Static dielectric constant, by material and method

Ba3ZnTa2O9 (P-3m1). Calculations give 35.3 with r2SCAN meta-GGA and 33.6 with r2SCANh. Experiment gives 30 (perovskite, 298 K) and 28 (polycrystal, microwave permittivity).

wollastonite (CaSiO3) (P-1). Calculations give 7 with r2SCAN meta-GGA and 6.8 with r2SCANh. Experiment gives 6 (wollastonite), 6.6 (wollastonite, ceramic, at 1 MHz), 6.17 (wollastonite, 293 K) and 6.57 (wollastonite, 60 Hz, 250 mesh powder in liquid, powder in dielectric liquid).

tetragonal PbTiO3 (P4mm). Calculations give 30 with HSE06 hybrid DFT, 39.97 with r2SCAN meta-GGA, 25.93 with revPBE+U, 32.92 with DFT (PBE) and 77.68 with DFT (PBEsol). Experiment gives 200 (ceramic, approximate) and 190 (perovskite, practical ceramic, possibly modified).

aragonite-type BaCO3. Calculations give 7.966 with DFT (PBEsol), 7.4 with r2SCAN meta-GGA and 7.9 with HSE06 hybrid DFT. Experiment gives 8.53 (291 K, at 200 kHz).

LiAlSi2O6 (C2/c). Calculations give 10.2 with HSE06 hybrid DFT. Experiment gives 6.4 (spodumene, ceramic, at 1 MHz) and 8.4 (spodumene).

cubic double perovskite Sr2AlTaO6. Calculations give 24.3 with PBE0, 25.81 with DFT (PBEsol), 26.91 with DFT (PBE), 21.8 with r2SCAN0 and 23.3 with r2SCAN meta-GGA. Experiment gives 12 and 11.78 (cubic, ordered).

wolframite-type MgWO4 (P2/c). Calculations give 14.1 with B3LYP, 13.3 with r2SCAN meta-GGA, 13.5 with HSE06 hybrid DFT, 13.8 with DFT (PBEsol) and 14.7 with DFT (PBE). In the lab it is 18 (298 K, eps11 component, 5-500 kHz).

perovskite KMgF3 (Pm-3m). Calculations give 6.63 with DFT-LDA, 6.6 with HSE06 hybrid DFT, 6.15 with r2SCAN meta-GGA, 6.991 with DFT (PBEsol) and 6.09 with r2SCAN+D4. In the lab it is 5.39 (single crystal, infrared reflectivity at room temperature) and 5.98.

chalcopyrite AgGaS2 (I-42d). Calculations give 8.59 with HSE06 hybrid DFT, 8.43 with PBE0, 10.3 with DFT (PBEsol), 10.2 with DFT-LDA and 10.5 with DFT (PBE). In the lab it is 8.37 (chalcopyrite) and 8.41 (average over crystal directions).

PI3 (P63). Calculations give 6.1 with r2SCAN+rVV10. Measurements give 3.66 (293 K).

chalcopyrite CuAlS2 (I-42d). Calculations give 7.4 with HSE06 hybrid DFT, 7.5 with r2SCANh, 8.8 with DFT (PBEsol), 7.916 with r2SCAN meta-GGA and 8.67 with DFT (PBE). Measurements give 7 and 7.78 (average over crystal directions).

Gd2Zr2O7 (Fd-3m). Calculations give 39.2 with r2SCAN, with HSE06's ε∞ and 39.2 with r2SCAN and HSE06. Measurements give 33 (pyrochlore).